Computed values

Crystal  Symmetry  System  measured  Theory  Remark  Result
hcp potassium  P63/mmc, #194  -  -  PBE+D3(BJ)  doubtful: it includes the strain energy of another functional's geometry  energy relative to the body-centred cubic (bcc) structure -4.49 meV per atom
Ir2PtNiSi4  Pm  -1.2% biaxial strain in the (100) plane  -  DFT (PBEsol)  -  density of states within about 0.2 eV of the Fermi energy 0.227 states/eV per atom; strain energy 4.998 meV per atom; avg. in-plane stress (+ = tension) -4.596 GPa
Au2In6Sn  P-3m1, #164  P3m1 site ordering, fraction of unlike pairs = 17%  -  DFT (PBEsol)  -  total energy minus that of the P-3m1 configuration in which 33% of pairs are unlike -3.680 meV per atom
FeMnNi  Fmm2  +2% uniaxial strain along [100]  -  DFT (PBE)  -  magnetic moment per atom 0.00 μB per atom
antimony triiodide  -  2D sheet  -  HSE06 hybrid DFT  -  ionisation energy 6.75 eV
GaBNP  R3m, #160  -  -  SevenNet-l3i5+D3(BJ) (machine-learned potential)  -  volume per atom 11.7 Å3/atom
ordered W0.75Mo0.25Te2  Pmm2, #25  (010)-plane biaxial strain: -1.5%  -  DFT (PBE)  -  theoretical band-gap energy 0.68 eV
Rb2VPAs  Immm  -  -  DFT (PBEsol)  -  longest V–X distance (X = first-shell neighbor) 2.442 Å
ordered ZnSe0.25Te0.75  P-4m2, #115  -  -  HSE03  -  theoretical band-gap energy 1.92 eV
NaAg2  Fd-3m, #227  external pressure of 2.5 GPa  NaAg2 (Fd-3m) at ambient pressure: Debye temperature 233 K (polycrystal, calorimetric, low-temperature heat capacity)  DFT (PBEsol)  -  Hill-averaged Poisson ratio 0.304; polycrystalline longitudinal sound velocity 4.097 km s⁻¹; aggregate shear-wave velocity V_S 2.174 km s⁻¹; Debye temperature from elastic wave velocities 269.4 K
manganese selenate  Pnma, #62  -  -  r²SCAN+rVV10  not the ground state  magnetic moment per atom 0.83 μB per atom
ZrSnS4  P3m1, #156  applied [1-100]–[0001] shear of +1.5%  -  DFT-LDA  -  strain energy 0.140 meV per atom; τ 0.139 GPa
Li2TaNbO6  R3, #146  external pressure of 4 GPa  -  WC  doubtful  electron effective mass m* 1.34 m_0
TiNbW2Co8  P3m1  -  -  DFT (PBEsol)  -  lattice constant a 4.645 Å; lattice parameter c 7.558 Å; mass density 11.52 g/cm^3; average nearest-neighbour interatomic distance 2.432 Å; d_min(Ti–first shell) 2.678 Å; longest Ti–X distance (X = first-shell neighbor) 2.854 Å
TiSiC2  R3m, #160  uniaxial strain ∥ [11-20]: -0.8%  -  DFT (PBEsol)  -  average transverse strain 0.190 %
dicobalt boride  I4/mcm, #140  (001)-plane biaxial strain: +1%  unstrained Co2B (I4/mcm): volume 8.85 Å³/atom (diffraction)  DFT-LDA  -  volume per atom 8.2 Å3/atom
Ni2PCl  P-4m2, #115  (001)-plane biaxial strain: +3%  -  MACE-MPA-0 (machine-learned potential)  -  volume per atom 17.3 Å3/atom
Ti3C2Si  P63/mmc  +3% biaxial strain in the (0001) plane, other dimensions held  -  DFT-LDA  -  density of states within about 0.4 eV of the Fermi energy 0.329 states/eV per atom
Sc2YAlN4  Cm, #8  -  -  B3LYP  -  theoretical band-gap energy 1.90 eV
Zr2RhAuSn2  R3m  -  -  MACE-MPA-0 (machine-learned potential)  -  formation enthalpy -0.67 eV/atom
YAl3N4  P-43m, #215  -  -  DFT (PBEsol)  -  theoretical band-gap energy 2.38 eV
InBAl2N4  Pmm2, #25  -  -  PET-OMAD-S (machine-learned potential)  -  formation enthalpy -0.37 eV/atom
MgCdZn2O4  Amm2, #38  -  -  DFT (PBE)  -  lattice constant a 3.355 Å; b-axis lattice constant 7.994 Å; lattice parameter c 8.369 Å; mass density 4.905 g/cm^3; average nearest-neighbour interatomic distance 2.015 Å; d_min(Cd–first shell) 2.149 Å
WHfCN  P4/mmm, #123  -  -  SevenNet-l3i5 (machine-learned potential)  -  wavenumber of the lowest-lying optical phonon at the Brillouin zone centre (negative if imaginary) -269.3 1/cm
A15 Mo3Os  -  -  volume 15.33 Å³/atom (diffraction)  DFT (PBE)  -  volume per atom 15.5 Å3/atom
rock-salt HfN  Fm-3m  -  volume 11.53 Å³/atom (diffraction)  DFT (PBE)  -  volume per atom 11.7 Å3/atom
NbWTe4  -  2D sheet  -  DFT-LDA  doubtful: the average over energy may be far from the value at the Fermi level itself, and can even change the other way  density of states within about 0.2 eV of the Fermi energy 0.684 states/eV per atom
aluminum tantalate  C2/c, #15  external pressure of 3 GPa  -  HSE06@PBE  -  theoretical direct band gap 5.390 eV
kyanite (Al2SiO5)  P-1  -  formation enthalpy -2581.1 kJ/mol (kyanite, 298.15 K)  DFT (PBEsol)  doubtful: it includes the strain energy of another functional's geometry  formation enthalpy -3.05 eV/atom
ordered W0.5Mo0.5Se2  -  2D sheet  -  PBE0@PBE  -  theoretical band-gap energy 2.68 eV
InBiGe2P4  I-4, #82  lattice parameters set to NaBiGe2P4 values  -  DFT (PBE)  -  average nearest-neighbour interatomic distance 2.474 Å; average nearest-neighbor distance at the 4-coordinate In site 2.724 Å
Ga2Ir  P4/mmm  -  -  rSCAN  doubtful: it includes the strain energy of another functional's geometry  formation enthalpy -0.35 eV/atom